Simulation summary

crystal & symmetry & theory & atomic volume [Å³ per atom] & observed \\
\hline
KVO2(SO4)·H2O & P21/c & HSE & 12.1 & - \\
Bi$_3$ScMo$_2$O$_{12}$ & C2/c, no. 15 & r²SCAN & 14.1 & - \\
Y2MoO6 & P2/c & r²SCAN & 12.4 & Y2MoO6 (C2/c): volume 12.70 Å³/atom (diffraction) \\
CaBe$_2$N$_2$ & I4/mcm, no. 140 & r²SCAN & 10.5 & volume 10.64 Å³/atom (diffraction) \\